4H-CSi (P = 15 GPa) was studied in GFN1-xTB (tight binding), where its calculated band gap equals 2.4 eV. In the lab, CSi (4H, P63mc) at ambient pressure shows a band gap of 3.26 eV (below 5 K).

CN2SSr6 (P4/mmm) was studied in SevenNet-0 (machine-learned potential) (remark: without LO-TO splitting), where its highest zone-center phonon equals 424 cm-1.

rhombohedral BaO3Ti (R3m) was studied in PBEsol, where its lattice constant a equals 5.649 Å, its lattice constant c equals 6.945 Å, its density equals 6.052 g/cm³, its mean distance to the nearest neighbour equals 2.058 Å, its shortest distance from Ba to its first shell of neighbours equals 2.766 Å and its longest distance from Ba to its first shell of neighbours equals 2.899 Å. In experiments on it, a = 5.656, c = 6.953 Å (diffraction). In experiments on BaO3Ti (tetragonal, P4mm), the density is 6.02 g/cm³ (calculated from crystal structure).

Within MACE-MPA-0 (machine-learned potential), LaNaO6Zr2 (P4/mmm) is found to have a volume of 14 Å³/atom.